BaF4O2W (space group Cm); r2SCAN, of the electrons alone, at long wavelengths; n: 1.650; optical anisotropy Δn: 0.105
B2Na3O6Y (space group P2_1/c); r2SCAN, of the electrons alone, at long wavelengths; n: 1.651; optical anisotropy Δn: 0.091
wurtzite LiBr (space group P63mc); r2SCAN, of the electrons alone, at long wavelengths; n: 1.628; optical anisotropy Δn: 0.009 [observed: LiBr (Fm-3m): refractive index = 1.784 (at 589.3 nm)]
matlockite-type barium fluoroiodide (space group P4/nmm); r2SCAN, of the electrons alone, at long wavelengths; n: 1.862; optical anisotropy Δn: 0.041